With PBE, we obtain for W$_{2}$MoSi$_{6}$ in C2/m, monoclinic (remark: without LO-TO splitting) a highest optical phonon frequency at Γ of 432 cm-1. Calculations on a (100)-oriented Ti$_{2}$BC surface in P2$_{1}$/m, monoclinic (8.7 Å film) with r2SCAN yield a WF of 3.11 eV. With PET-OMat-S (machine-learned potential), we obtain for Al3AsP2 in Cmc21 a cell volume per atom of 21.7 A^3/atom. With PBEsol, we obtain for a (11-20)-oriented ordered Ga$_{0.5}$Al$_{1.5}$O$_{3}$ surface in R-3, rhombohedral (9.7 Å film) a surface energy per unit area of 1.75 J m-2. With r2SCAN, we obtain for the (11-20) surface of In3NP2 in P3m1 (3.9 Å film) a calculated E$_{g}$^dir of 1.962 eV. Calculations on a (001)-oriented CdSe$_{2}$O$_{5}$ surface in C2/c, monoclinic (5.2 Å film) with PBEsol yield a calculated E$_{g}$^dir of 3.307 eV. Calculations on a (10-10)-oriented WN surface in P6$_{3}$mc, hexagonal (5.0 Å film) with WC (remark: doubtful: it includes the strain energy of another functional's geometry) yield a surface energy per unit area of 1.49 J m-2. With PBE+D3(BJ), we obtain for an ultrathin sheet of MoCrO$_{5}$S in Pm, monoclinic (2 layers) (remark: doubtful) an average nearest-neighbor distance of 1.720 Å, a separation of the outermost nuclei along the surface normal of 9.487 Å and a mean interlayer d-spacing of 5.172 Å. With PBEsol, we obtain for the (11-20) surface of Hg in P6/mmm (8.4 Å film) a WF of 4.04 eV. Experimentally, Hg (solid) has a work function of 4.49 eV (bulk, stated for liquid or solid). With HSE06@PBE, we obtain for the (11-20) surface of AlGa2As3 in P3m1 (10.0 Å film) a calculated E$_{g}$^dir of 1.847 eV. Calculations on ordered PbHf$_{0.5}$Zr$_{0.5}$O$_{3}$ in R3m, rhombohedral with PBE yield a cell volume per atom of 14.8 A^3/atom. Calculations on Ba2SrCaTi4O12 in I4/mmm with PBE yield an electron effective mass of 0.58 mₑ. With PBEsol, we obtain for C54 TiGe$_{2}$ a cell volume per atom of 15.5 A^3/atom. Experimentally, TiGe2 (Fddd) has a volume of 15.97 Å³/atom (diffraction). With WC, we obtain for a (110)-oriented NaSbO$_{2}$ surface in C2/c, monoclinic (9.2 Å film) a valence band maximum below the vacuum level of 4.04 eV. With PW91, we obtain for a (010)-oriented ordered Sn$_{0.5}$Ge$_{0.5}$Se$_{0.5}$Te$_{0.5}$ surface in R3m, rhombohedral (6.3 Å film) a conduction band minimum below the vacuum level of 4.26 eV. Calculations on Bi$_{Ta}$ in TaMoS$_{2}$Se$_{2}$ in P-6m2, hexagonal (1 in 4) with optB88-vdW yield an average DOS within approximately ±0.4 eV of the Fermi level of 0.245 states/eV per atom.